Simulation summary

When Rb2SF6 (space group Fm-3m) is calculated with r2SCAN+rVV10, the cell volume per atom is 16 A^3/atom.
When the (210) surface of NbRuP (space group Pnma) is calculated with learned potential, on a structure that it relaxed and DFT didn't, the adsorption energy of atomic hydrogen with the structure optimized and evaluated by a machine-learning potential is -0.86 eV, the adsorption energy of atomic nitrogen with the structure optimized and evaluated by a machine-learning potential is -0.51 eV and the ΔE_ads(H*) − ΔE_ads(N*) (MLFF energies, MLFF-optimised structures) is -0.35 eV.
When ZnTe grown in a hydrogen ambient (10^−1 bar, 1000 °C, anion share 0.3) with As at a doping level of 10^18.3 cm⁻³ and given a post-growth anneal at 500 °C is calculated with VASP (PBEsol) (remark: in holes, at the solubility limit), the log10 doping limit (cm⁻³) is 20.43.
We ran r2SCAN meta-GGA on RbIr2Ge2 (space group I4/mmm) and found that its cell volume per atom is 23 A^3/atom.
We ran optB86b-vdW on NaAs4O6Br (space group P6/mmm) and found that its net magnetic moment μ is 0.0 μB/atom.
We ran DFT (PBE) on CaC2-type yttrium dicarbide and found that its cell volume per atom is 14 A^3/atom. In the lab, it shows a volume of 13.95 Å³/atom (diffraction).
When ZnTe grown in a hydrogen ambient (10^−1 bar, 500 °C, anion share 0.23) with As at a doping level of 10^18.2 cm⁻³ and given a post-growth anneal at 250 °C is calculated with our DFT code (r2SCAN), the log10 of the hole concentration in cm⁻³ is 18.05 and the dopant chemical potential relative to saturation is -0.522 eV.
We ran our DFT code (PBEsol) on AlN: AlN with 2 O added and 3 N removed, in charge state +2, structure 2c339f and found that its energy relative to the starting structure is -0.31 eV.
We ran r2SCAN meta-GGA on LuAcAg2 (space group Fm-3m) and found that its crystallographic density Dx is 9.58 g/cm^3, its E_coh per atom is 3.60 eV per atom and its density of states at the Fermi energy is 0.548 per eV per atom.
When Mg3Ti3CdC2 (space group R3m) is calculated with r2SCAN meta-GGA, the calculated energy gap is 0.0 eV.
When CsRbGa2O4 (space group I-4) is calculated with r2SCAN meta-GGA, the heat of formation is -2.0 eV per atom.
We ran r2SCAN meta-GGA on Eu2O2Te (space group I4/mmm) and found that its cell volume per atom is 21 A^3/atom. When it is measured, the volume is 19.88 Å³/atom (diffraction).
When the (111) surface of SmOs2B2 (space group Fddd) is calculated with DFT (PBE), the DFT-PBE activation barrier Ea for N2 dissociation from the gas phase is 0.40 eV, the Ea for N2* dissociation (PBE) is 1.39 eV, the molecular adsorption energy of N2 (PBE) is -1.36 eV and the adsorption energy of dissociated N2 (neighboring fragments, PBE) is -1.23 eV.
When the (11-26) surface of TlGaF6 (space group R-3) is calculated with HSE06, with the vacuum from r2SCAN+rVV10, the HSE06 depth of the valence band maximum below the vacuum level is 11.17 eV and the hybrid-functional (HSE06) electron affinity at the most stable facet is 6.15 eV.
When VCoAs (space group Pnma) is calculated with r2SCAN meta-GGA, the max. atomic moment is 1.70 μ_B and the μ_0M_s is 0.00 T.
When CsGdO2 (space group R3m) is calculated with PET-OMat, on slabs that it relaxed and DFT didn't, the average surface energy of the equilibrium crystal shape from slabs relaxed only with a machine-learning potential is 0.16 J m-2, the A_hkl/A_total of the dominant {hkl} form in the Wulff construction (MLIP-only slab relaxation) is 64 %, the equilibrium morphology flatness (slabs optimized with a machine-learning force field alone) is 3.97, the elongation of the equilibrium crystal habit, based on surface slabs optimised with a machine-learned potential alone is 1 and the sphericity Ψ of the Wulff construction from MLIP-relaxed slabs without DFT relaxation is 0.66.